- Ge2InGaTe5 (P3m1, #156), (0001)-plane biaxial strain: +2.25%, cell clamped out of plane: DFT (LDA) (remark: doubtful) DOS within ~0.2 eV of EF 0.321 states/eV per atom
- ordered ZnS0.5Se0.5 (Cm, #8): DFT-PBE mean bond length between the Zn site and its 4 nearest neighbours 2.422 Å
- SnSiO4 (Cmmm): WC computed minimum direct band gap 1.734 eV
- SnMo3Te8 (Pm, #6): DFT-r2SCAN (remark: doubtful: it includes the strain energy of another functional's geometry) formation energy -0.12 eV per atom
- Ag3Al4 (Amm2, #38): DFT-PBEsol DOS within ~0.2 eV of EF 0.296 states/eV per atom
- In2S3 (indium sulphide) (R-3c, #167), (10-10)-plane biaxial strain: +2%, cell clamped out of plane: PET-OMat-S+D3(BJ) (machine-learned potential) total energy per atom referenced to zero strain 8.739 meV/atom, mean in-plane stress σ∥ (positive = tensile) 3.008 GPa
- HfMo2N3 (P-6m2), +1.2% biaxial strain in the (0001) plane: DFT-r2SCAN computed band gap 0.00 eV
- ordered Hg0.5Zn0.5Se0.5Te0.5 (R3m, #160): PET-MAD-S 1.6 (machine-learned potential) formation energy -0.46 eV per atom
- Ga2Al3NP4 (Cm), -1.5% biaxial strain in the (100) plane: GFN1-xTB (tight binding) atomic volume 19.3 A^3/atom
- Sc2O2Se (I4/mmm, #139): AM05 orientationally averaged effective hole mass (harmonic average) 0.473 mₑ, shear modulus (VRH average) 33.40 GPa, Young's modulus E in the Hill approximation 90.22 GPa, elastic stiffness constant C11 237.0 GPa, elastic stiffness constant C12 59.10 GPa
- Pb2HfRuO6 (I4mm, #107): DFT-r2SCAN (remark: doubtful: it includes the strain energy of another functional's geometry) formation energy -2.00 eV per atom
- Ge (P43212), +1.2% uniaxial strain along [110]: CHGNet 0.3.0 (machine-learned potential) (remark: doubtful: it relaxed to a cell whose proportions differ from the given one's by over 8%) atomic volume 20.9 A^3/atom [experiment: unstrained Ge (P43212): volume = 20.45 Å³/atom (diffraction)]
- Zr2TaNb2N5 (Imm2), +1% uniaxial strain along [100]: DFT-r2SCAN atomic volume 11.3 A^3/atom
- 3C-silicon carbide (F-43m, #216): DFT-PBE total-energy difference E − E_P3m1 -458.2 meV/atom
- HfZrSnSe6, 2D slab, isotropic in-plane strain of +3%: DFT-PBE EA 5.37 eV
- TaSiC2 (P3m1, #156), +1.5% [0001] uniaxial strain: DFT-PBE mean ε_trans -0.308 %
- Pb3HfZr2Se9 (P3m1, #156): MACE-MPA-0 (machine-learned potential) atomic volume 30.3 A^3/atom
- 4H-tin(IV) sulfide, +0.8% isotropic strain within the (0001) plane: CHGNet 0.3.0+D3(BJ) (machine-learned potential) atomic volume 22.6 A^3/atom
- InB2N3 (Cmc21, #36): SevenNet-l3i5 (machine-learned potential) formation energy -0.33 eV per atom
- Hg7S2Se5 (R3m): r²SCAN+D4 (remark: doubtful: it includes the strain energy of another functional's geometry) formation energy -0.21 eV per atom
- Fe3Al (triiron aluminide) (Fm-3m, #225): TPSS atomic volume 11.5 A^3/atom
- Cs (Im-3m), -2.4% uniaxial strain along [001]: PET-OMAD-S (machine-learned potential) atomic volume 110.8 A^3/atom [experiment: unstrained Cs (Im-3m): volume = 110.45 Å³/atom (5 K, diffraction)]
- InAlO3 (R32, #155), -3.6% isotropic strain within the (10-10) plane: MACE-MPA-0+D3(BJ) (machine-learned potential) atomic volume 10.2 A^3/atom
- Si2CGe (R3m), +3% biaxial strain in the (0001) plane: RPBE DOS within ~0.2 eV of EF 0.058 states/eV per atom